V2GaC (space group P63/mmc), -1% biaxial strain in the (0001) plane by PBEsol+DMFT -> maximum dynamically screened moment of a d shell in the paramagnetic state 0.116 μB, instantaneous d-shell moment (maximum over sites) 1.790 μB, quasiparticle mass renormalisation 1.212
LaHgGa (space group P63/mmc), on the lattice of LaZnGa by r2SCAN -> density of electronic states g(E) within roughly 0.2 eV on either side of the Fermi level 0.637 states/eV per atom
WC-type WN, [0001] axis strained uniaxially by +4.5% by r2SCAN -> mean atomic volume 10.4 Å^3/atom [experiment: unstrained WN (P-6m2): volume = 10.23 Å³/atom (diffraction)]
monoclinic NbW4Mo2 (space group #8), +3% (001) biaxial strain by LAK -> density of electronic states g(E) within roughly 0.2 eV on either side of the Fermi level 0.361 states/eV per atom
monoclinic Mn5B2 (space group #15) by PBEsol -> mean atomic volume 9.1 Å^3/atom
orthorhombic Nb4ZrB6 (space group #65) by MS0 -> density of electronic states g(E) within roughly 0.4 eV on either side of the Fermi level 0.205 states/eV per atom
cubic MgNi2Ga (space group #225), in the MgPd2Ga lattice by r2SCAN (remark: doubtful) -> magnetic moment 0.19 Bohr magnetons per atom
monoclinic CdClI (space group #12) by LDA -> calculated lowest direct band-gap energy E_dir 2.358 eV
tetragonal Rb2WBr2I4 (space group #139) by SevenNet-l3i5 (machine-learned potential) -> E_form -0.95 eV/atom
tetragonal MoWIr4In2 (space group #123) by LDA -> density of electronic states g(E) within roughly 0.2 eV on either side of the Fermi level 0.490 states/eV per atom
orthorhombic ordered Ge0.4Si0.6 (space group #74) by PBEsol (remark: doubtful: the gap is so narrow that the bands may be inverted) -> me* 0.19 m_0
Sr2SiO4 (space group I4/mmm) by LDA -> lowest optical phonon frequency at Γ (imaginary shown as negative) 157.4 1/cm
WGaP (space group C2), +4.5% biaxial strain in the (001) plane, other dimensions held by r2SCAN -> mean nearest-neighbour distance 2.512 Å, shortest P–neighbor distance in the first coordination shell 2.453 Å, distance from P to its farthest first-shell neighbor 3.246 Å
monoclinic Ga4S2Se3Te (space group #6) by r²SCAN+D3(BJ) -> calculated band gap Eg 0.00 eV
orthorhombic ScAgSnS4 (space group #74) by PBEsol (remark: doubtful: the gap is so narrow that the bands may be crossed or inverted) -> calculated band gap Eg 0.03 eV
monoclinic IrNiCu2Ag3 (space group #8) by r2SCAN -> E_form 0.28 eV/atom
cubic Ra2LaOsO6 (space group #225), +1% (001) biaxial strain by r2SCAN -> magnetic moment 0.30 Bohr magnetons per atom
cubic W3Pt (space group #223), +2% (001) biaxial strain by PBEsol -> mean atomic volume 16.0 Å^3/atom
monoclinic Na2NiSnO4 (space group #10), two-up, one-down spin sequence by r2SCAN -> magnetic moment 0.08 Bohr magnetons per atom
orthorhombic BaZnGa2Ge (space group #22), F222 atomic arrangement by optB88-vdW (remark: doubtful: it includes the strain energy of another functional's geometry) -> E_form -0.44 eV/atom
cubic TaNbNiAl (space group #216) by PET-OMat-S (machine-learned potential) -> polycrystalline longitudinal sound velocity 4.265 km s⁻¹, speed of sound (shear waves, polycrystal) 1.455 km s⁻¹, Debye temperature from elastic constants 196.5 K
tetragonal SrCoSn2Ge (space group #107) by PET-OMat-S (machine-learned potential) -> mean atomic volume 23.0 Å^3/atom
rhombohedral GeSi2C2 (space group #160) by r²SCAN+rVV10 -> density of electronic states g(E) within roughly 0.2 eV on either side of the Fermi level 0.109 states/eV per atom
B2 PdAl (space group Pm-3m), on the lattice of PdGa by HSE06 -> density of electronic states g(E) within roughly 0.2 eV on either side of the Fermi level 0.261 states/eV per atom, avg. Fermi velocity vF 11.94 10⁵ m/s, isotropic shear modulus μ (Hill approximation) 52.09 GPa, VRH-averaged elastic modulus E 139.2 GPa, C11 182.9 GPa, C12 121.0 GPa